First-principles data

## cubic Cu (#225)
LDA results
density of states N(E) averaged over approximately EF ± 0.2 eV: 0.285 states/eV per atom
Fermi-surface average of vF: 11.31 10⁵ m/s

## CoCuAl2 (Cmme), +3% biaxial strain in the (001) plane, other dimensions held
PBEsol results
density of states N(E) averaged over approximately EF ± 0.2 eV: 0.132 states/eV per atom
strain energy: 26.02 meV atom⁻¹
avg. in-plane stress (+ = tension): 10.48 GPa

## rhombohedral CoNi3 (#166), under uniaxial strain of -0.5% in the [0001] direction
WC results
density of states N(E) averaged over approximately EF ± 0.2 eV: 1.216 states/eV per atom
Fermi-surface average of vF: 2.960 10⁵ m/s
spin polarization ratio near the Fermi energy: -72.83 %
largest atomic spin magnetic moment: 1.672 μB
expt.: unstrained CoNi3 (alloy, Fm-3m): ordered moment = 1.9 μB (for Co, neutron diffuse scattering)

## orthorhombic Na2PbPBr (#65)
PW91 results
remark: doubtful
density of states N(E) averaged over approximately EF ± 0.2 eV: 0.179 states/eV per atom

## W2Mo3N5 (P-6m2)
PBEsol results
density of states N(E) averaged over approximately EF ± 0.2 eV: 0.566 states/eV per atom

## CuAl2-type Ta2Ni (I4/mcm)
r²SCAN results
density of states N(E) averaged over approximately EF ± 0.2 eV: 0.891 states/eV per atom

## Ca2CuO2Cl2 (I4/mmm), +2% biaxial strain in the (001) plane
PBEsol+D3 results
density of states N(E) averaged over approximately EF ± 0.2 eV: 0.137 states/eV per atom

## fluorite-type NiSi2
PBE results
density of states N(E) averaged over approximately EF ± 0.2 eV: 0.304 states/eV per atom
Fermi-surface average of vF: 6.856 10⁵ m/s

## rhombohedral Au2Br3 (#167)
PBE results
density of states N(E) averaged over approximately EF ± 0.2 eV: 0.943 states/eV per atom

## Sn3Si (P3m1)
rev-vdW-DF2 results
density of states N(E) averaged over approximately EF ± 0.2 eV: 0.098 states/eV per atom

## rhombohedral InGaAsSb (#160), (0001) biaxial strain, ε = -2%
PBE+D3(BJ) results
density of states N(E) averaged over approximately EF ± 0.2 eV: 0.109 states/eV per atom

## Al3In (Pm-3m), +1.5% biaxial strain in the (111) plane
r²SCAN results
density of states N(E) averaged over approximately EF ± 0.2 eV: 0.398 states/eV per atom
avg. in-plane stress (+ = tension): 1.324 GPa